DFT results

Ni3PtGeSi3 [Pm], +3% uniaxial strain parallel to [001] | PBE | distance from Ge to its farthest first-shell neighbor: 2.535 Å | average strain perpendicular to the loading direction: -0.973 %
Fe4Co3Ni [Cmmm] | MEAM (force field) (remark: without LO-TO splitting) | maximum zone-center phonon frequency (no LO-TO splitting): 297 cm⁻¹
HgBe2S2Se [Imm2] | PW91 | V/N: 18.7 Å3/atom
ordered Cd0.5Zn0.5Te [P3m1] | LDA | elastic stiffness c33: 94.00 GPa | elastic stiffness c44: 15.97 GPa | VRH Poisson's ratio: 0.327 | longitudinal wave velocity of the polycrystalline aggregate: 3.541 km s⁻¹ | transverse sound velocity v_t of the polycrystalline aggregate: 1.795 km s⁻¹ | Debye temperature derived from elastic moduli: 192.0 K
Ni4Pd2PtCo [P4mm] | LDA | electronic density of states near the Fermi level (within about 0.2 eV): 1.495 states/eV per atom | spin polarization near the Fermi level: -59.39 % | max. atomic spin moment m_s: 1.900 μB
Ru2IrNiSi8 [P2/m] | LDA | electronic density of states near the Fermi level (within about 0.4 eV): 0.423 states/eV per atom
ZrTa2C3 [P-3m1], +1.6% uniaxial strain along [0001] | r2SCAN | electronic density of states near the Fermi level (within about 0.2 eV): 0.280 states/eV per atom | energy difference ΔE with respect to the unstrained lattice: 4.133 meV atom⁻¹ | uniaxial stress σ (positive in tension): 7.269 GPa
ST12 Ge | PBE | B_0: 52 GPa [experiment: bulk modulus 76 GPa (Ge-III, st12, pressure derivative fixed at 5, compression)]
ordered Ge1.5Si1.5N4 [R3], +1.5% uniaxial strain parallel to [0001] | PBE | energy difference ΔE with respect to the unstrained lattice: 2.903 meV atom⁻¹ | uniaxial stress σ (positive in tension): 5.975 GPa
CdMnTe2 [Cmmm], -2% biaxial strain in the (100) plane | PBEsol | net magnetic moment μ: 0.01 Bohr magnetons per atom
Pt3Cu3Si2 [Pmmm] | PBE | density: 12.74 g/cm³ | mean nearest-neighbour distance: 2.598 Å | a: 3.801 Å | b-axis length: 3.981 Å | length of lattice vector c: 7.167 Å | mean distance d_avg of the 12 nearest atoms from the Cu site: 2.677 Å
MoZrTi2C4 [P2/m] | PBE | E_form: -0.67 eV per atom
GeSi3 [P3m1], -1% biaxial strain in the (10-10) plane | GFN1-xTB (tight binding) | calculated direct band gap: 0.656 eV
AlB3As4 [Imm2] | PBE+D3(BJ) | density: 3.910 g/cm³ | mean nearest-neighbour distance: 2.011 Å | a: 3.515 Å | b-axis length: 13.86 Å | length of lattice vector c: 6.264 Å | average distance from the As site to its first coordination shell: 2.013 Å
Al5CoMoTi [P4/mmm] | PBE | lowest ω_opt(Γ) (< 0 if imaginary): 74.47 cm⁻¹
NbSiC2 [P63mc] | PW91 | E_form: 0.08 eV per atom
CsCl-type AgCd | r2SCAN | B_0: 89 GPa
CdZnSe2 [P-4m2] | PBEsol | a: 4.119 Å | length of lattice vector c: 5.905 Å | density: 5.565 g/cm³ | mean nearest-neighbour distance: 2.497 Å | shortest distance between cadmium and a neighbouring atom: 2.615 Å
FeCl2 [Pnn2] | PBEsol | max. atomic spin moment m_s: 3.273 μB [experiment: FeCl2 (hexagonal, R-3m): ordered moment 4.4 μB (for Fe, neutron diffraction)]
Co3PbN [Pm-3m] | PBEsol | density: 11.50 g/cm³ | mean nearest-neighbour distance: 2.089 Å | a: 3.859 Å | mean distance d_avg of the 12 nearest atoms from the Pb site: 2.729 Å
GaB5N3P3 [P3m1] | rev-vdW-DF2 | V/N: 11.1 Å3/atom
CdSnGe2O7 [C2], -0.8% biaxial strain in the (001) plane | r2SCAN | distance from Sn to its farthest first-shell neighbor: 2.090 Å | relative change in the (001) interplanar spacing: 0.855 %
Li4Fe2OF8 [Cc] | PBE+U | E_form: -2.81 eV per atom
NiCo3Si8 [Pm-3m] | PBEsol | electronic density of states near the Fermi level (within about 0.4 eV): 0.289 states/eV per atom
TiZrSr2O6 [P4/mmm] | PBE | V/N: 13.5 Å3/atom
ordered SnS0.5Se0.5 [R-3m] | MS2 (remark: doubtful: it includes the strain energy of another functional's geometry) | E_form: -0.39 eV per atom
MgBaNa2PNO8 [P3], +3.6% uniaxial strain parallel to [11-20] | PBE | calculated band gap: 4.23 eV
TiHf2Pb3O9 [Pm] | r2SCAN (remark: doubtful) | V/N: 13.7 Å3/atom
Ru [Fm-3m] | PBE | V/N: 13.9 Å3/atom [experiment: Ru (P63/mmc): volume 13.57 Å³/atom (diffraction)]
Na6ZnSn2 [C2/m], +1.2% biaxial strain in the (010) plane | PBEsol | V/N: 28.1 Å3/atom [experiment: unstrained Na6ZnSn2 (C2/m): volume 28.26 Å³/atom (293 K, diffraction)]
SnCsIBr2 perovskite [P4/mmm], +2% uniaxial strain parallel to [110] | PET-MAD-S 1.6 (machine-learned potential) | V/N: 42.5 Å3/atom
Ga2SiO5 [Pnnm] | PBE | calculated direct band gap: 3.176 eV